Task: estimate the r2SCAN result for Ba2CuGe2O7 (P-421m, no. 113).
Answer: volume 16.4 Å³/atom

Q: What does r2SCAN give for lithium beryllium phosphate (Pc, no. 7)?
A: The volume is 9.8 Å³/atom.

Task: estimate the r2SCAN result for BaPtO3 (Pnma).
Answer: volume 15.5 Å³/atom

Task: estimate the r2SCAN result for NbCrH7 (niobium chromium hydride) (C2/c, no. 15).
Answer: volume 9.3 Å³/atom

Task: estimate the r2SCAN+U result for KFe2F5 (I4/mmm).
Answer: volume 18.9 Å³/atom

Task: estimate the r2SCAN+D4 result for (SCl2F)(AsF6) (P21, no. 4).
Answer: volume 16.5 Å³/atom

Q: What does PBEsol give for ScUO4 (I41/amd)?
A: The volume is 11.4 Å³/atom.

Q: What does r2SCAN give for intermetallic ScTiCu4 (F-43m, no. 216)?
A: The volume is 14.2 Å³/atom.

Q: What does r2SCAN+U give for Na5Mn3F12 (P-1)?
A: The volume is 12.5 Å³/atom.

Task: estimate the r2SCAN result for thallium chloride (P-6m2, no. 187).
Answer: volume 33.1 Å³/atom
Measurements on TlCl (Pm-3m) find a volume of 29.68 Å³/atom (diffraction).

Q: What does r2SCAN give for M′-type samarium tantalate?
A: The volume is 12.9 Å³/atom.

Q: What does r2SCAN+rVV10 give for strontium azide (I422, no. 97)?
A: The volume is 14.5 Å³/atom.

Q: What does PBEsol give for Li2HgS2 (lithium mercury sulfide) (I4/mmm, no. 139)?
A: The volume is 26.3 Å³/atom.

Task: estimate the r2SCAN result for intermetallic TiMn3Pt4 (Pm-3m, no. 221).
Answer: volume 14.9 Å³/atom

Task: estimate the r2SCAN+U+rVV10 result for Co2CrCl6 (cobalt chromium chloride) (C2/m, no. 12).
Answer: volume 21.4 Å³/atom

Q: What does r2SCAN give for NbRe2B (niobium rhenium boride) (Pnma, no. 62)?
A: The volume is 13.1 Å³/atom.